DFT results

[HSEsol] CdHgZnTe₃ in P3m1, No. 156, (112̄0) surface, 4.5 Å thick film: calculated bandgap energy = 2.5 eV
[HSE06@PBE] LiO₄I in I4₁/a, No. 88: calculated bandgap energy = 3.6 eV
[GLLB-SC] ordered In₀.₅Al₀.₅N in P3m1, No. 156: calculated bandgap energy = 2.0 eV; vs measured: In0.5Al0.5N (alloy, wurtzite, P63mc): optical gap 2.56 eV (film, sputtered on sapphire, degenerate n-type 10^20-10^21 cm-3, Burstein-Moss shifted)
[GW (G0W0@PBE)] CuAu-ordered Al₀.₅Ga₀.₅N in P4̄m2, No. 115: calculated bandgap energy = 4.3 eV
[DFT (PBEsol)] Zn₂SeO in P4̄m2, No. 115: calculated bandgap energy = 0.0 eV
[r2SCAN+rVV10] ordered Mg₀.₂₅Zn₀.₇₅O in P3m1, No. 156: calculated bandgap energy = 1.6 eV; vs measured: Mg0.25Zn0.75O (alloy, P63mc): band gap 3.83 eV (film, optical absorption)
[HSEsol] chromium(III) chloride (CrCl₃), ultrathin sheet: calculated bandgap energy = 4.1 eV
[DFT (PBEsol)] AuCu3-type LaPd₃, (111) surface, 7.2 Å thick film: calculated bandgap energy = 0.0 eV; vs measured: bulk LaPd3 (Pm-3m): band gap 0 eV (a metal, no gap)
[HSE06@PBE] HfSnS₄ in Imma, No. 74: calculated bandgap energy = 1.2 eV
[DFT (PBE)] WGeSi in Fmm2, (010) surface, 14.0 Å film: calculated bandgap energy = 0.0 eV
[optB88-vdW] rubidium borohydride (RbBH₄), film with its surfaces parallel to the (001) planes, with a thickness of about 10 Å, orientation given in the ordered crystal's own axes: calculated bandgap energy = 6.0 eV
[WC] GdTl₃ in Pm3̄m, No. 221, (111) surface, 5.5 Å thick film: calculated bandgap energy = 0.0 eV